Simulation summary

At the PBE0-1/3+SOC level, Pt2Ge2TeS (P2_1) (pressurized to 10 GPa) shows a computed smallest direct gap of 2.243 eV.
At the PBE0-1/3 level, Cd3MgSeTe3 (Pmm2) (-1% [010] uniaxial strain) shows a computed smallest direct gap of 2.886 eV.
At the evGW0@r2SCAN level, Au2InAsS4 (P1) shows a computed smallest direct gap of 2.178 eV.
At the DFT (PBEsol) level, CsKH2 (R3m) (on the lattice of RbKH2) shows a computed smallest direct gap of 2.457 eV.
According to DD-RSH-CAM, Ba2BeN2 (I4/mmm) has a computed smallest direct gap of 2.139 eV.
At the hybrid DFT (HSE06) level, CdMg2O3 (P4/nmm) (using the Mg2ZnO3 cell parameters) shows a computed smallest direct gap of 3.641 eV.
At the DD-PBE0 level, GaAgC4P2N2 (Cmm2) shows a computed smallest direct gap of 5.910 eV.
At the DFT (PBEsol) level, Ca2BN2Br (R-3m) (using the Ca2BN2Cl cell parameters) shows a computed smallest direct gap of 3.565 eV.
According to HISS, TiHfSe2Te2 (Pm) ((100) in-plane biaxial strain of +1.5%) (remark: doubtful) has a computed smallest direct gap of 0.377 eV.
At the hybrid DFT (HSE06) level, GaInSe2 (Pmn2_1) shows a computed smallest direct gap of 1.973 eV.
According to MVS, Zn2HgMg2Se5 (R3m) (+2% [11-20] uniaxial strain) has a computed smallest direct gap of 1.852 eV.
At the GW (G0W0 from r2SCAN) level, ZrCaSe2 (P6_3/mmc) shows a computed smallest direct gap of 1.050 eV.
According to hybrid DFT (HSE06), BaS2 (I4/mcm) has a computed smallest direct gap of 2.599 eV.
At the HSE03 level, Ag2GeS3 (Cc) (+0.5% biaxial strain in the (010) plane) shows a computed smallest direct gap of 1.376 eV. As measured, unstrained Ag2GeS3 (Cmc21) has a smallest direct gap of 2.13 eV (powder, UV-vis diffuse reflectance).
At the r2SCAN+rVV10 level, Ga2RaH6 (R3m) shows a computed smallest direct gap of 2.906 eV.
At the DFT (r2SCAN) level, Nb2YK3O8 (P-3m1) shows a computed smallest direct gap of 4.942 eV.
At the DD-RSH-CAM level, RbK2OBr (P4/mmm) shows a computed smallest direct gap of 3.462 eV.
According to hybrid DFT (HSE06), TiGe3O8 (P2/m) has a computed smallest direct gap of 3.108 eV.
According to MN12-L, C40 CrSi2 ((0001) in-plane biaxial strain of -1.5%) has a computed smallest direct gap of 1.188 eV. Measurements on unstrained CrSi2 (P6222) find a smallest direct gap of 0.67 eV (optical absorption).
According to hybrid DFT (HSE06), Cu2BiAlOSe3 (P1) has a computed smallest direct gap of 1.746 eV and a hole mass (harmonic mean over directions) of 1.039 m_e.
According to hybrid DFT (HSE06), PbCd2S3 (Imm2) has a computed smallest direct gap of 2.680 eV.
According to PBEsol0, In7P6As (R3m) has a computed smallest direct gap of 1.574 eV.
At the TPSSh level, IrLiS2 (R-3m) shows a computed smallest direct gap of 1.964 eV.
At the DFT-LDA level, 2-MnP4 ((010) in-plane biaxial strain of -2%) shows a computed smallest direct gap of 0.503 eV. In the lab, unstrained MnP4 (monoclinic 8-layer (8L), C2/c) shows a band gap of 0.28 eV (single crystal, thermal gap, twice the resistivity activation energy, resistivity vs temperature).